Calculated properties

SevenNet-l3i5 (machine-learned potential) gives ScVCu2 (P4/mmm, tetragonal) an elastic constant C44 of 61.15 GPa and a Poisson's ratio (Hill average) of 0.353.

DFT-PBE predicts that ZnCr2S4 (Fd-3m, cubic) (constrained to the CdCr2S4 lattice) has a hole mass (harmonic mean over directions) of 2.749 m_e and a largest spin moment on one atom of 2.773 μB.

DFT-r2SCAN gives B2 RuAl (Pm-3m, cubic) a density of states within about 0.2 eV of the Fermi level of 0.760 states/eV per atom, a mean Fermi velocity of 5.824 10⁵ m/s, a shear modulus (Hill average) of 118.6 GPa, a Young's modulus (Hill average) of 302.4 GPa, an elastic constant C11 of 351.8 GPa and an elastic constant C12 of 160.1 GPa. As measured, it has a shear modulus of 106 GPa (polycrystal, experimental column of Table 8) and a Young's modulus of 267 GPa.

DFT-PBE gives CsCl-type TiRu a lattice constant a of 3.081 Å, a density of 8.459 g/cm³ and a mean distance to the nearest neighbour of 2.668 Å. Measurements on it find a = 3.067 Å (B2).